Computed values

PBEsol predicts that VZnPt7 (Imm2) has a volume of 14.6 Å³/atom.
r2SCAN gives ordered Cd0.2Mg0.8O (I-4) a volume of 12.6 Å³/atom.
PET-OMAD-S (machine-learned potential) gives Cd2MgS3TeZn (Cm) a volume of 24.9 Å³/atom.
PBEsol predicts that RuIrCo4 (Amm2) has a volume of 11.6 Å³/atom.
r2SCAN+D3(BJ) predicts that S4Se2Sn2Zr (C2/m) has a volume of 24.2 Å³/atom.
rev-vdW-DF2 gives Ba4S4Se3Te (Cm) a volume of 30.7 Å³/atom.
In experiments on InVO4 (Cmcm), the volume is 13.53 Å³/atom (diffraction). HSE06 predicts that InVO4 (I41/a) has a volume of 11.0 Å³/atom.
r2SCAN gives ordered SrS0.2Se0.8 (I4/mmm) a volume of 30.3 Å³/atom.